Within GGA-PBEsol, Pd5PtGeSi2 (space group Amm2, #38) is found to have a K0 of 196 GPa.

HfIn3N4 (space group Pm-3m) was studied in GGA-PBEsol, where its K0 equals 184 GPa.

Within Tersoff (force field), Ge3Si11 (space group R3m) is found to have a K0 of 93 GPa.

Zn3Mg3S2Te4 (space group P1, #1) was studied in GGA-PBEsol, where its K0 equals 48 GPa.

Within r²SCAN, cubic CdF2 is found to have a K0 of 114 GPa. Experimentally, it has a bulk modulus of 106 GPa.

LaSbO4 (space group I41/a) was studied in r²SCAN, where its K0 equals 121 GPa.

Within r²SCAN, Sc2RuCo (space group Fm-3m) is found to have a K0 of 141 GPa.

Within PET-OMat-S (machine-learned potential), half-Heusler IrTiAs is found to have a K0 of 160 GPa.

Within PET-OMAD-S (machine-learned potential), 2H-CuGaO2 (space group P63/mmc) is found to have a K0 of 162 GPa. Experiment gives CuGaO2 (delafossite, R-3m) a bulk modulus of 202 GPa (powder).

the Hf-Rh-Au compound HfRhAu2 (space group P4/mmm, #123) was studied in HSE, where its K0 equals 189 GPa.

the Zr-Au-Ag compound ZrAuAg2 (space group I-4m2, #119) was studied in GGA-PBEsol, where its K0 equals 141 GPa.

the lithium cadmium tin telluride Li2CdSnTe4 (space group I-42m, #121) was studied in PET-OMat-S (machine-learned potential), where its K0 equals 25 GPa.